Simulation summary

[DFT (r2SCAN)] Y3Au3Sb4 in I-43d: volume per atom = 24.3 Å^3/atom; vs experiment: volume = 23.66 Å³/atom (diffraction)
[r²SCAN+U] MgVF4 in Cmmm: volume per atom = 11.7 Å^3/atom
[DFT (r2SCAN)] tetragonal Ba2Sr2Cu2Fe2O9 in No. 123: volume per atom = 13.8 Å^3/atom
[r²SCAN+U] orthorhombic cobalt manganese oxide Co2Mn3O8 in No. 31: volume per atom = 10.1 Å^3/atom; vs experiment: volume = 10.16 Å³/atom (diffraction)
[DFT (r2SCAN)] Na2Ba2(O2)3 in I213: volume per atom = 15.2 Å^3/atom
[DFT (r2SCAN)] orthorhombic barium lutetium oxide Ba3Lu2O6 in No. 59: volume per atom = 18.0 Å^3/atom
[DFT (r2SCAN)] Ca2FeAlAsO3 in P4/nmm: volume per atom = 13.4 Å^3/atom
[r²SCAN+U] NaVSi2O6 pyroxene: volume per atom = 10.7 Å^3/atom; vs experiment: volume = 10.67 Å³/atom (diffraction)
[r²SCAN+U] triclinic lithium iron oxide Li2Fe5O8 in No. 1: volume per atom = 12.3 Å^3/atom
[r²SCAN+D4] orthorhombic HPO3 in No. 20: volume per atom = 10.8 Å^3/atom
[DFT (r2SCAN)] orthorhombic cesium potassium aluminum fluoride CsKAlF5 in No. 47: volume per atom = 18.3 Å^3/atom
[DFT (r2SCAN)] monoclinic Nb6C5: volume per atom = 12.2 Å^3/atom; vs experiment: volume = 12.00 Å³/atom (diffraction)
[r²SCAN+D3] trigonal yttrium aluminum carbide Y3Al5C6 in No. 156: volume per atom = 13.1 Å^3/atom
[DFT (r2SCAN)] Ti3Fe3C in P4/nmm: volume per atom = 12.5 Å^3/atom
[DFT (r2SCAN)] tetragonal BaPb2IF5 in No. 129: volume per atom = 20.3 Å^3/atom
[DFT (r2SCAN)] rhombohedral gadolinium uranium nitride GdUN2 in No. 166: volume per atom = 15.1 Å^3/atom
[DFT (r2SCAN)] orthorhombic manganese iron antimonide Mn2FeSb2 in No. 72: volume per atom = 20.4 Å^3/atom
[r²SCAN+rVV10] triclinic sodium ruthenium iridium oxide Na2RuIrO6 in No. 2: volume per atom = 12.2 Å^3/atom
[DFT (r2SCAN)] cubic gadolinium magnesium nitride Gd3MgN in No. 221: volume per atom = 23.9 Å^3/atom
[DFT (r2SCAN)] orthorhombic magnesium beryllium hydride MgBeH4 in No. 40: volume per atom = 9.9 Å^3/atom
[DFT (r2SCAN)] tetragonal mercury platinum sulfide HgPt4S5 in No. 119: volume per atom = 19.9 Å^3/atom
[r²SCAN+rVV10] monoclinic Cs4AsI in No. 11: volume per atom = 47.0 Å^3/atom
[DFT (r2SCAN)] triclinic intermetallic Tc4Al11 in No. 2: volume per atom = 14.9 Å^3/atom
[DFT (r2SCAN)] tetragonal intermetallic Li2CuGa in No. 129: volume per atom = 13.8 Å^3/atom